Crystal; Space group; System; experiment; Functional; Remark; Result
6R-TaSe2; -; point defect Y_Ta (site 1 of 2), 1 out of 8; -; DFT-HSE06; doubtful: it includes the strain energy of another functional's geometry; energy of substitution -1.57 eV
triclinic BiTaO4; -; point defect Pt_Bi (site 2 of 2), 1 out of 4; undoped BiTaO4 (P-1): band gap 3.06 eV (powder, UV-vis diffuse reflectance); DFT-HSE06; -; "computed widest gap in the density of states around EF 2.301 eV; computed electronic gap between occupied and empty levels 1.558 eV; net spin magnetization integrated over the cell 1 Bohr magnetons; largest local spin magnetic moment μ_spin 0.480 Bohr magnetons"
orthorhombic Ga5N2P2As; Imm2; (100) surface plane, 7.3 Å thick; -; DFT (LDA); -; VBM depth below vacuum 4.76 eV
orthorhombic Fe3PtNi2; Pmma; (100) surface plane, 7.3 Å thick; -; DFT-PBEsol; -; surface energy σ 2.67 J/m^2
tetragonal Cs3MgH5; I4/mcm; point defect Ag_Mg, 1 out of 4; -; DFT-PBEsol; -; "unit-cell edge length a 8.112 angstrom; c-axis length 12.61 angstrom; average distance from the dopant site to its 4 nearest neighbors 1.779 angstrom; ΔV_atom/V_atom -0.810 %"
monoclinic Cu2Al2SSe3; C2; -; -; DFT (LDA); -; "computed widest gap in the density of states around EF 1.066 eV; computed electronic gap between occupied and empty levels 1.066 eV"
cubic IrSn2; Fm-3m; point defect Zn_Sn, 1 out of 16; -; DFT-HSE06; -; density of states N(E) averaged over approximately EF ± 0.4 eV 0.375 states/eV per atom
orthorhombic Sc2Te3; Fddd; (100) surface plane, 6.1 Å thick; -; DFT-HSE06; -; "mean nearest-neighbor separation 2.783 angstrom; z_max − z_min of the slab's atomic positions 5.255 angstrom; shortest interatomic contact 2.688 angstrom"
RhPt3; Pm-3m; (111) surface, 9.0 Å film; -; DFT-HSE06; -; computed energy gap 0.00 eV
Ta3W2Mo3; Immm; (010) surface, 4.5 Å film; -; DFT-r2SCAN; -; density of states N(E) averaged over approximately EF ± 0.2 eV 1.073 states/eV per atom
tetragonal Sc4PdGa3; P4/mmm; -; -; DFT-r2SCAN; -; "unit-cell edge length a 3.337 angstrom; c-axis length 13.26 angstrom"
tetragonal Ag5Cu3; I4mm; (100) surface plane, 9.9 Å thick; -; WC; -; density of states N(E) averaged over approximately EF ± 0.2 eV 0.276 states/eV per atom
tetragonal MgRu2Ge2; I4/mmm; -; -; DFT-r2SCAN; -; ΔHf -0.25 eV atom⁻¹
orthorhombic ZnGeN2; Pna21; (010) surface, 16.0 Å film; -; LAK; -; VBM depth below vacuum 6.24 eV
hexagonal NbRu3; P63/mmc; (0001) surface plane, 6.5 Å thick; -; rVV10; -; density of states N(E) averaged over approximately EF ± 0.2 eV 1.251 states/eV per atom
tetragonal AlZrTaO6; P42nm; (100) surface plane, 9.3 Å thick; -; DFT-HSE06; -; surface energy σ 1.20 J/m^2
Y2ScAu; Imm2; (100) surface, 5.4 Å film; -; DFT-PBEsol; -; density of states N(E) averaged over approximately EF ± 0.2 eV 1.314 states/eV per atom
trigonal MnCo2Fe3; P-3m1; -; -; rSCAN; doubtful: it includes the strain energy of another functional's geometry; CoFe–MnFe mixing energy (Pm-3m endmembers as reference) -41.51 meV per atom
monoclinic PtNiZn3; C2/c; (110) surface plane, 8.2 Å thick; -; DFT-r2SCAN; -; "mean nearest-neighbor separation 2.494 angstrom; z_max − z_min of the slab's atomic positions 7.636 angstrom; shortest interatomic contact 2.436 angstrom"
tetragonal Au2AgZn; P4/mmm; (110) surface plane, 6.3 Å thick; -; r2SCAN+SOC; -; E_vac − EF 4.57 eV
hexagonal HfRh6SiP3; P-6; -; -; LAK; doubtful: it includes the strain energy of another functional's geometry; ΔHf -0.85 eV atom⁻¹
tetragonal MoCo3Al2; P4/mmm; -; -; PET-OMat-S (machine-learned potential); -; ΔHf -0.39 eV atom⁻¹
InGa3N2As2; Cm; (010) surface, 7.2 Å film; -; DFT (LDA); -; VBM depth below vacuum 5.00 eV
A15 Ta3Au; -; point defect Nb_Au, 1 out of 8; -; HSE12s; -; density of states N(E) averaged over approximately EF ± 0.4 eV 0.864 states/eV per atom
monoclinic BiMnSe3; P21/m; -; -; DFT-PBEsol; -; ΔHf -0.33 eV atom⁻¹
BaCaPt2Ga2; C2/m; -; -; DFT-PBEsol; -; "unit-cell edge length a 7.654 angstrom; cell parameter along the b axis 4.419 angstrom; c-axis length 8.093 angstrom; ρ 8.579 g/cm³; mean nearest-neighbor separation 2.787 angstrom; average distance from Ca to its 12 nearest neighbors 3.043 angstrom"
tetragonal Ni3CuAl2; P4/mmm; neutral point defect V_Ni (next to 4 Al, 4 Cu and 6 Ni), 24-atom supercell; -; BLYP; doubtful: the average over energy may be far from the value at the Fermi level itself, and can even change the other way; density of states N(E) averaged over approximately EF ± 0.4 eV 0.451 states/eV per atom
Ni3In2Se2 shandite; -; point defect Te_Se, 1 out of 8; -; DFT-r2SCAN; -; density of states N(E) averaged over approximately EF ± 0.4 eV 0.484 states/eV per atom
Zr2SeTe3; P-3m1; sheet, 2 layers; -; DFT (LDA); -; computed energy gap 0.00 eV
trigonal PtNi2Cu3; P3m1; (11-20) surface plane, 5.2 Å thick; -; DFT-r2SCAN; doubtful; E_vac − EF 4.53 eV
monoclinic Co6AgCu; C2/m; neutral point defect Ag_Co (next to 3 Ag, 8 Co and 1 Cu), 32-atom supercell; -; DFT-PBEsol; -; "density of states N(E) averaged over approximately EF ± 0.4 eV 1.115 states/eV per atom; spin polarization around the Fermi energy -70.87 %; net spin magnetization integrated over the cell 38.1 Bohr magnetons; largest local spin magnetic moment μ_spin 1.710 Bohr magnetons"
hexagonal MnPt3; P63/mmc; (0001) surface plane, 6.7 Å thick; -; CHGNet 0.3.0 (machine-learned potential); -; surface energy σ 0.77 J/m^2